Formula & Space group & Method & Remark & Result & expt. \\
\hline
Li3InP2 & I-42d & r2SCAN & - & net spin moment 0.00 Bohr magnetons per atom & - \\
K$_2$HgTe$_4$ & #122 & r2SCAN & - & net spin moment 0.00 Bohr magnetons per atom & - \\
Sr2FeGaO5 & Ima2 & r2SCAN+U & - & calculated lowest direct bandgap 2.27 eV & - \\
KLiBe$_2$As$_2$ & #194 & HSE06 & - & calculated band gap 1.94 eV & - \\
rock salt LaAs & #225 & PBE & - & volume per atom 29.7 Å3/atom & volume 29.09 Å³/atom (diffraction) \\
AcOI2 & C2/m & r2SCAN+rVV10 & - & modulus of rigidity (G) 17 GPa; Young's modulus E 40 GPa & - \\
Mn$_3$Ni$_2$PdAs$_3$ & #38 & r2SCAN & - & highest magnetic moment on any atom 3.92 μB; J$_s$ 0.00 T; unsigned degree of spin polarisation at E$_F$ 0.0 %; magnetic energy difference ΔE = E$_{other}$ − E$_{FM}$ (lowest-energy other order) -5 meV per magnetic atom & - \\
GdCu$_4$Ag & #216 & r2SCAN & the magnetic order is undecided & highest magnetic moment on any atom 7.08 μB; J$_s$ 0.00 T; unsigned degree of spin polarisation at E$_F$ 0.0 %; magnetic energy difference ΔE = E$_{other}$ − E$_{FM}$ (lowest-energy other order) -2 meV per magnetic atom & - \\
B$_3$O$_3$N & #155 & r2SCAN & - & net spin moment 0.00 Bohr magnetons per atom & - \\
Ag$_2$Y$_2$MgTe$_5$ & #160 & r2SCAN+rVV10 & - & volume per atom 31.7 Å3/atom & - \\
AuPH & C2/c & r2SCAN & - & D$_{calc}$ 4.10 g cm⁻³; energy above the lowest-energy combination of other phases 72 meV/atom; atomisation energy per atom 3.08 eV per atom & - \\
LuPd$_3$S$_4$ & #223 & PBE & - & volume per atom 18.6 Å3/atom & - \\